First-principles data

Q: What does HISS give for AlIn4PAs4 [Imm2, no. 44]?
A: The theoretical bandgap energy is 1.34 eV.

Task: estimate the r²SCAN result for GeSi7 [R3m, no. 160].
Answer: lattice parameter a 3.867 Å, lattice parameter c 37.88 Å, density 2.733 g/cc and average nearest-neighbor distance 2.360 Å

Q: What does HSE give for Ag3CuSi2Se6 [P1, no. 1]?
A: The frequency of the highest optical mode at Γ in the computed cell is 462.2 1/cm and the mixing energy relative to Cu2SiSe3 and Ag2SiSe3 in the Cmc21 structure is 5.805 meV per atom.

Task: estimate the GGA-PBEsol result for W2InLuO8 [P-3m1, no. 164].
Answer: enthalpy of formation -2.32 eV per atom

Q: What does HSE give for Sc3Pd2Pt [P4/mmm]?
A: The enthalpy of formation is -1.18 eV per atom.

Q: What does LC-ωPBE+SOC give for SrSiO3 (strontium metasilicate) [R-3, no. 148]?
A: The volume is 11.5 Å^3/atom.
Experiment gives SrSiO3 (C2/c) a volume of 14.92 Å³/atom (293 K, diffraction).

Q: What does r²SCAN give for K3Bi3Te2SSe3 [Cm]?
A: The electron effective mass m* is 0.20 mₑ.

Task: estimate the r²SCAN result for Ta3Co [P4/mmm].
Answer: wavenumber of the lowest-lying optical phonon at the Brillouin zone centre (negative if imaginary) 101.7 1/cm

Q: What does GGA-PBEsol give for B19 PtNb (under +1.8% shear between [010] and [001]) (remark: without LO-TO splitting)?
A: The highest optical phonon frequency at Γ is 214 1/cm.

Q: What does GGA-PBEsol give for IrRhAgGa [F-43m]?
A: The DOS within ~0.2 eV of E_F is 1.011 states/eV per atom, the mean carrier speed at the Fermi energy is 3.547 10⁵ m/s, the G_H is 51.77 GPa, the Young's modulus (Voigt–Reuss–Hill average) is 143.9 GPa, the elastic stiffness coefficient c11 is 250.4 GPa and the elastic stiffness coefficient c12 is 201.4 GPa.

Task: estimate the PET-OMAD-S (machine-learned potential) result for Sc4As3N [Pm-3m, no. 221].
Answer: Debye temperature from elastic constants 468.0 K

Q: What does GGA-PBEsol give for Bi4O7 [P-1, no. 2] ((001) plane strained biaxially by -2%)?
A: The volume is 15.0 Å^3/atom.
Measurements on unstrained Bi4O7 (P-1) find a volume of 15.47 Å³/atom (diffraction).

Q: What does GW (G0W0 from r2SCAN) give for CdPb2S3 [Immm]?
A: The theoretical bandgap energy is 1.34 eV.

Q: What does DD-r2SCANH give for HfSnO4 [C2/c] (+1.5% biaxial strain in the (100) plane)?
A: The theoretical smallest valence-to-conduction band gap at the same k-point is 5.706 eV.

Q: What does rVV10 give for InBrI2 [P-1] (remark: without LO-TO splitting)?
A: The highest optical phonon frequency at Γ is 207 1/cm.

Q: What does GGA-PBEsol give for Cu2AgNi [I-4m2, no. 119]?
A: The enthalpy of formation is 0.14 eV per atom.

Task: estimate the optB88-vdW result for Hg5CdSe2Te4 [Cm, no. 8] (P = 3 GPa).
Answer: volume 32.9 Å^3/atom

Task: estimate the PET-OMat-S (machine-learned potential) result for Fe3Ti2Y [P4/mmm, no. 123].
Answer: enthalpy of formation -0.15 eV per atom

Q: What does HSE give for V2MoCr [Fm-3m] (-0.75% uniaxial strain along [110])?
A: The wavenumber of the lowest-lying optical phonon at the Brillouin zone centre (negative if imaginary) is 241.7 1/cm.

Q: What does r²SCAN give for Sn2AuAg3 [P-3m1, no. 164]?
A: The density is 10.43 g/cc, the average nearest-neighbor distance is 2.909 Å, the lattice parameter a is 4.788 Å, the lattice parameter c is 6.082 Å and the first-shell ⟨d⟩ at the Ag site is 3.117 Å.

Task: estimate the GGA-PBEsol result for cinnabar (HgS) [P3221] (remark: doubtful).
Answer: average electronic part of the relative permittivity 9.203, isotropic average of the lattice thermal conductivity tensor at room temperature 0.725 W/(m·K), lattice thermal conductivity perpendicular to the c axis at room temperature 0.604 W/(m·K), c-axis phonon thermal conductivity κ_ph at room temperature 0.967 W/(m·K), mean κ_lat of the monoisotopic crystal at room temperature 0.727 W/(m·K) and long-wavelength index of refraction (isotropic average) 3.034
When HgS (P3221) is measured, the electronic permittivity is 7.9 (α, along c) and the refractive index is 2.9 (vermilion, pigment, visible light).

Task: estimate the BEEF-vdW result for CsLiMgO2 [C2/m].
Answer: volume 16.2 Å^3/atom

Q: What does PBEsol+SOC give for MoLiCl6 [R-3, no. 148]?
A: The net magnetic moment μ is 0.12 Bohr magnetons per atom.

Task: estimate the rMS-RPBEl result for Ti2C (dititanium carbide) [Pbcn, no. 60] (remark: doubtful: it includes the strain energy of another functional's geometry).
Answer: total energy with respect to the Fd-3m structure 48.13 meV per atom

Task: estimate the LDA result for Ga2InB2As5 [Imm2, no. 44] (remark: doubtful: it includes the strain energy of another functional's geometry).
Answer: enthalpy of formation -0.05 eV per atom

Q: What does GGA-PBEsol give for ZrAl3-type InPd3 (+1% [001] uniaxial strain)?
A: The DOS within ~0.2 eV of E_F is 0.498 states/eV per atom, the energy relative to the unstrained structure is 0.354 meV per atom and the tension-positive uniaxial stress is 0.722 GPa.

Q: What does TASK give for Sr2SSe [P4/mmm, no. 123]?
A: The theoretical smallest valence-to-conduction band gap at the same k-point is 3.901 eV.

Task: estimate the GGA-PBEsol result for TiSiC2 [P3m1].
Answer: hole eff. mass (directional harmonic avg.) 0.323 mₑ, G_H 77.68 GPa, Young's modulus (Voigt–Reuss–Hill average) 203.7 GPa, elastic stiffness coefficient c11 347.6 GPa and elastic stiffness coefficient c12 133.5 GPa

Q: What does HSEsol give for ZnCaGe [P4/nmm, no. 129]?
A: The theoretical bandgap energy is 0.00 eV.

Task: estimate the revTPSS result for Sc2AgIn [P4/mmm] (at 1 GPa).
Answer: volume 20.5 Å^3/atom

Q: What does GFN1-xTB (tight binding) give for Zr3S2Se4 [P-3m1] (+2% biaxial strain in the (0001) plane, other dimensions held) (remark: doubtful: it relaxed to a cell whose proportions differ from the given one's by over 8%; without LO-TO splitting)?
A: The highest optical phonon frequency at Γ is 259 1/cm.

Q: What does SevenNet-l3i5 (machine-learned potential) give for SrMgAgSn2 [I-4m2]?
A: The enthalpy of formation is -0.42 eV per atom.